Sn5S2Se3 (space group R-3m, No. 166) was studied in DFT-PBE, where its ρ_calc equals 5.577 g/cm^3, its avg. NN distance r_NN equals 2.971 Å, its cell length a equals 4.225 Å, its c-axis lattice parameter equals 51.70 Å and its ⟨d_NN⟩ (Sn site, 6-fold coordination) equals 2.987 Å.
lanthanum silver oxysulfide (LaAgOS) (space group P3m1, No. 156) was studied in PW91, where its cell volume per atom equals 22.3 Å3/atom. As measured, LaAgOS (P4/nmm) has a volume of 18.53 Å³/atom (diffraction).
GeSi3O8 (space group Cmmm, No. 65) (+1% equibiaxial strain in (001)) was studied in DFT-PBEsol, where its cell length a equals 6.049 Å, its b lattice parameter equals 6.093 Å, its c-axis lattice parameter equals 5.445 Å, its ρ_calc equals 4.715 g/cm^3, its avg. NN distance r_NN equals 1.781 Å and its shortest Ge nearest-neighbour distance equals 1.858 Å.
Rb2NiTe2 (space group Immm) (+2% uniaxial strain along [010]) was studied in r2SCAN+rVV10, where its cell volume per atom equals 33.4 Å3/atom.
CaIn2Si2 (space group P4mm) (+3% biaxial strain in the (001) plane) was studied in DFT-PBEsol, where its electronic density of states near the Fermi level (within about 0.2 eV) equals 0.229 states/eV per atom, its E(ε) − E(0) equals 13.54 meV per atom and its average in-plane normal stress (+ tensile, − compressive) equals 2.605 GPa.
Within DFT-PBE, a two-dimensional structure of hafnium tin sulfide (HfSnS4) is found to have a conduction band minimum below the vacuum level of 6.26 eV.
Sn3SiC4 (space group P-43m, No. 215) (-0.8% equibiaxial strain in (001)) was studied in DFT (LDA), where its hole effective mass m_h* harmonically averaged over directions equals 0.497 m_0, its E(ε) − E(0) equals 1.525 meV per atom and its average in-plane normal stress (+ tensile, − compressive) equals -2.208 GPa.
A two-dimensional structure of molybdenum diselenide (MoSe2) was studied in DFT-PBEsol, where its ΔH_f equals -0.70 eV per atom.
antifluorite magnesium germanide was studied in SevenNet-0 (machine-learned potential), where its cell volume per atom equals 22.0 Å3/atom.
Within DFT-r2SCAN, Hg5Zn3S4Se4 (space group Cm) is found to have a ρ_calc of 6.778 g/cm^3, an avg. NN distance r_NN of 2.493 Å, a cell length a of 27.39 Å, a b lattice parameter of 4.119 Å, a c-axis lattice parameter of 7.165 Å and a conventional unit cell angle β of 95.15 °.
Within SCAN, MgTiO3 (space group Pm-3m) (remark: doubtful) is found to have a hole effective mass m_h* harmonically averaged over directions of 1.380 m_0.
bismuth scandium oxide (Bi3ScO6) (space group P3m1, No. 156) was studied in DFT-r2SCAN (remark: doubtful), where its hole effective mass m_h* harmonically averaged over directions equals 0.679 m_0.
Within DFT-PBE, Cr2CN (space group R-3m, No. 166) (↑↓↑↓ spin stacking of (11-20) planes) is found to have an electronic density of states near the Fermi level (within about 0.2 eV) of 0.975 states/eV per atom, a spin polarization near the Fermi level of 1.16 %, a maximum spin magnetic moment on a single atom of 1.649 Bohr magnetons and an energy relative to the FM-initialized state of 4.15 meV per Cr atom.
vanadium dioxide (VO2) (space group Pmc21, No. 26) (+1.5% equibiaxial strain in (001)) was studied in DFT-PBE (remark: not the ground state), where its cell volume per atom equals 11.1 Å3/atom. Experiment gives unstrained VO2 (P21/c) a volume of 9.84 Å³/atom (diffraction).
K5AuPBi (space group P63mc, No. 186) was studied in DFT (LDA) (remark: doubtful), where its hole effective mass m_h* harmonically averaged over directions equals 1.803 m_0.
BN (space group P-6m2) (+1.5% biaxial strain in the (0001) plane) was studied in vdW-DF, where its cell volume per atom equals 9.8 Å3/atom. In the lab, unstrained BN (F-43m) shows a volume of 5.91 Å³/atom (diffraction).
BaSr2MgSi2O8 (space group P-3m1, No. 164) was studied in rigid-ion Morse (force field), where its cell volume per atom equals 13.6 Å3/atom.
sodium zinc orthosilicate (Na2ZnSiO4) (space group Pc, No. 7) was studied in DFT-PBE, where its electron effective mass m* equals 0.42 m_0.
intermetallic RhAg4 (space group I4/m, No. 87) was studied in DFT-PBE (remark: doubtful: it includes the strain energy of another functional's geometry), where its ΔH_f equals 0.18 eV per atom.
Within SevenNet-l3i5 (machine-learned potential), ScLaTiAlO6 (space group R3, No. 146) is found to have a bulk modulus B_0 of 160 GPa.
CaF2 (space group Fm-3m) was studied in DFT-r2SCAN, where its ΔH_f equals -4.23 eV per atom. In experiments on it, the formation enthalpy is -1219.6 kJ/mol (fluorite, 298 K).
Within DFT-PBEsol, scandium gallium aluminum nitride (ScGaAl2N4) (space group Pm, No. 6) (under uniaxial strain of +2.25% in the [010] direction) is found to have a cell length a of 5.066 Å, a b lattice parameter of 3.295 Å, a c-axis lattice parameter of 5.593 Å, a ρ_calc of 3.997 g/cm^3, an avg. NN distance r_NN of 1.920 Å and a shortest Sc nearest-neighbour distance of 2.028 Å.
γ-TiCu (space group P4/nmm, No. 129) (at p = 20 GPa) was studied in DFT-PBEsol, where its cell length a equals 2.962 Å, its c-axis lattice parameter equals 5.654 Å, its ρ_calc equals 7.462 g/cm^3, its avg. NN distance r_NN equals 2.475 Å, its shortest Cu nearest-neighbour distance equals 2.436 Å and its maximum first-shell Cu–neighbour separation r_max equals 2.636 Å. When TiCu (amorphous) at ambient pressure is measured, the density is 6.25 g/cm³. When TiCu (B11, P4/nmm) at ambient pressure is measured, a = 3.108 Å.
Within DFT-PBEsol, cesium lanthanum molybdenum oxide (CsLaMoO5) (space group P4/nmm, No. 129) is found to have a cell length a of 5.853 Å, a c-axis lattice parameter of 8.680 Å, a ρ_calc of 5.001 g/cm^3, an avg. NN distance r_NN of 2.068 Å, a shortest Mo nearest-neighbour distance of 1.766 Å and a maximum first-shell Mo–neighbour separation r_max of 1.879 Å.